Computed values

Calculations on Ta₂Mn₃Co (#166) with r²SCAN yield a volume of 14 Å³/atom.
Calculations on (SCl₃)(ICl₄) (#1) with HSE06+D3 yield a volume of 29 Å³/atom.
Calculations on YHfSnN3 (P21/m) with r²SCAN+rVV10 yield a volume of 16 Å³/atom.
With r²SCAN, we obtain for MnFe (#129) a volume of 13 Å³/atom.
Calculations on Rb3Cd4P2F5 (I4/mmm) with r²SCAN yield a volume of 19 Å³/atom.
With r²SCAN+rVV10, we obtain for CuGaGeP₃ (#3) a volume of 19 Å³/atom.
Calculations on HfTiWAu (#129) with r²SCAN yield a volume of 18 Å³/atom.
With PBE0, we obtain for TlMg₂OsO₆ (#5) a volume of 12 Å³/atom.
Calculations on BiB4N4 (R-3m) with vdW-DF3-opt2 yield a volume of 14 Å³/atom.
With r²SCAN, we obtain for ScNb₃C₃ (#221) a volume of 13 Å³/atom.
With r²SCAN, we obtain for AlTi₃N₅ (#8) a volume of 11 Å³/atom.
Calculations on Ca₃SiSe₅ (#31) with r²SCAN yield a volume of 28 Å³/atom.
Calculations on Rb₂CuFeCl₆ (#225) with r²SCAN+U+rVV10 yield a volume of 23 Å³/atom.
Calculations on Ti2VSiP5 (Pnma) with r²SCAN+rVV10 yield a volume of 14 Å³/atom.
Calculations on Cu₃PdSbSe₅ (#11) with HSE06+D3 yield a volume of 21 Å³/atom.
Calculations on HfTcSb (F-43m) with r²SCAN yield a volume of 21 Å³/atom.
Calculations on AgBi₂SbO₆ (#11) with r²SCAN+rVV10 yield a volume of 15 Å³/atom.
Calculations on Bi2MnHfS6 (C2/m) with r²SCAN yield a volume of 22 Å³/atom.
Calculations on Mn(O₂)(OH)₂·4H₂O (#15) with HSE06+D3 yield a volume of 9 Å³/atom.
Calculations on Zr3Co4Si4 (I4/mmm) with r²SCAN yield a volume of 14 Å³/atom.
With r²SCAN, we obtain for Cr₅C₂Se (#65) a volume of 13 Å³/atom.
With r²SCAN, we obtain for Y₂ScN₃ (#12) a volume of 14 Å³/atom.
Calculations on CaMg5Bi3 (P312) with r²SCAN yield a volume of 29 Å³/atom.
With r²SCAN+rVV10, we obtain for CoAgAs (#11) a volume of 15 Å³/atom.
With r²SCAN, we obtain for CoRhIr₂ (#123) a volume of 13 Å³/atom.
With r²SCAN, we obtain for Ba₃SiO (#62) a volume of 31 Å³/atom.
With r²SCAN, we obtain for Ba4CuO4 (R-3m) a volume of 23 Å³/atom.
Calculations on NiVCl₆ (#146) with r²SCAN+U yield a volume of 24 Å³/atom.
With r²SCAN, we obtain for YAlB₂O₆ (#15) a volume of 9 Å³/atom.
With r²SCAN, we obtain for Be2SiO4 (I-4) a volume of 9 Å³/atom. Measurements on Be2SiO4 (R-3) find a volume of 8.75 Å³/atom (298 K, diffraction).
Calculations on Sr₃LaWN₅ (#4) with r²SCAN yield a volume of 20 Å³/atom.
With r²SCAN, we obtain for Cs3NaLiAl3TiF18 (Cm) a volume of 17 Å³/atom.